First-principles data

Calculations on Sc4MgHfOs4 in P4/mmm with DFT-r2SCAN yield a formation energy of -0.5 eV atom⁻¹.
Calculations on Li2PtSi in P4/mmm with DFT-PBEsol yield a formation energy of -0.4 eV atom⁻¹.
With HSE06+D3, we obtain for 1T-HfS2 in P-3m1 a formation energy of -1.8 eV atom⁻¹.
Calculations on BeSi3As2 in I-4m2 with DFT-r2SCAN yield a formation energy of -0.2 eV atom⁻¹.
With r2SCAN+rVV10, we obtain for ordered In0.5Al0.5Sb in R3m a formation energy of -0.2 eV atom⁻¹.
With DFT-r2SCAN, we obtain for Li2CuH4 in I4/mmm a formation energy of -0.2 eV atom⁻¹.
With DFT-r2SCAN, we obtain for L12 Cu3Au in Pm-3m a formation energy of 0.0 eV atom⁻¹. Experiment gives it a formation enthalpy of -29 kJ/mol (320 K).
With DFT-r2SCAN, we obtain for spinel CoFe2S4 in Fd-3m a formation energy of -0.5 eV atom⁻¹.
With DFT-HSE06, we obtain for CsPaO3 in R-3 a formation energy of -3.2 eV atom⁻¹.
With r2SCAN+rVV10, we obtain for AgScSe2 in R3m a formation energy of -1.3 eV atom⁻¹.
With DFT-r2SCAN, we obtain for Mn3Fe2 in P4132 a formation energy of 0.1 eV atom⁻¹.
Calculations on Mg2ScAsSe2 in P3m1 with r2SCAN+rVV10 yield a formation energy of -1.5 eV atom⁻¹.
With DFT-r2SCAN, we obtain for Tl2CdGeTe4 in I-42m a formation energy of -0.3 eV atom⁻¹.
With DFT-HSE06, we obtain for calciotantite (CaTa4O11) a formation energy of -3.1 eV atom⁻¹.
Calculations on ZnAu2SiTe4 in I-4 with DFT-HSE06 yield a formation energy of -0.2 eV atom⁻¹.
With r2SCAN+rVV10, we obtain for TiTeSe2O8 in Ibca a formation energy of -1.5 eV atom⁻¹.
With DFT-r2SCAN, we obtain for ZnAl3GeN5 in P1 a formation energy of -1.1 eV atom⁻¹.
With DFT-r2SCAN, we obtain for TiVTc2 in P4/mmm a formation energy of -0.5 eV atom⁻¹.
With r2SCAN+U, we obtain for FeF4 in C2/c a formation energy of -2.1 eV atom⁻¹.
Calculations on CaLa2Te4 in I-42d with r2SCAN+rVV10 yield a formation energy of -1.9 eV atom⁻¹.
Calculations on AgNiCoO4 in P21 with HSEsol yield a formation energy of -0.9 eV atom⁻¹.
Calculations on Ra2Ba4Er3Pa3O18 in C2/m with DFT-r2SCAN yield a formation energy of -3.7 eV atom⁻¹.
Calculations on ilmenite-type LiNbO3 in R-3 with HSEsol yield a formation energy of -2.7 eV atom⁻¹. Experiment gives LiNbO3 (rhombohedral, R3c) a formation enthalpy of -1342 kJ/mol (powder, 298 K, oxide melt solution calorimetry with thermochemical cycle).
With r2SCAN+rVV10, we obtain for ordered Ga0.5Al0.5Sb in I-42d a formation energy of -0.2 eV atom⁻¹.
With r2SCAN+rVV10, we obtain for Rb2CdSnTe4 in I-42m a formation energy of -0.8 eV atom⁻¹.
Calculations on YBO3 in R-3c with r2SCANh yield a formation energy of -3.4 eV atom⁻¹.
With r2SCAN+U, we obtain for La3MoO6 in R-3 a formation energy of -3.3 eV atom⁻¹.
With DFT-r2SCAN, we obtain for PdCu3Zn4 in I4/mmm a formation energy of -0.2 eV atom⁻¹.
Calculations on InGa2Ta3N8 in R-3m with r2SCANh yield a formation energy of -0.8 eV atom⁻¹.
With r2SCAN+rVV10, we obtain for Zn7(CN2)6(OH)F in Imm2 a formation energy of -0.4 eV atom⁻¹.
Calculations on Pa2Te in P4/nmm with r2SCAN+D4 yield a formation energy of -0.4 eV atom⁻¹.
Calculations on Lu2Zr4O11 in Cm with DFT-r2SCAN yield a formation energy of -3.8 eV atom⁻¹.